Calculated properties

| Compound | Space group | Theory | Result | observed |
|---|---|---|---|---|
| monoclinic Cu2Al2SeS3 | Pm, no. 6 | r²SCAN | mean separation ⟨d⟩ between selenium and its 3 closest neighbors 2.369 Å; mean separation ⟨d⟩ between sulfur and its 3 closest neighbors 2.236 Å | - |
| tetragonal Zn2ScSn | P4/mmm, no. 123 | PBEsol | ρ(300 K) 11 μΩ cm | - |
| Ti3AlC | Pm-3m | PET-OMAD-S (machine-learned potential) | modulus of rigidity (Hill average) 91.84 GPa; polycrystalline Young's modulus (Hill) 228.5 GPa; elastic modulus C11 308.2 GPa; elastic modulus C12 68.88 GPa; elastic modulus C44 76.86 GPa; largest normal-mode wavenumber at the simulation cell's Brillouin-zone center 710.9 cm-1 | shear modulus 83.4 GPa (powder), Young's modulus 208.9 GPa (powder) |
| rhombohedral LuRhH6 | R-3m, no. 166 | PBEsol | lowest optical phonon frequency at Γ (imaginary shown as negative) 59.25 cm-1 | - |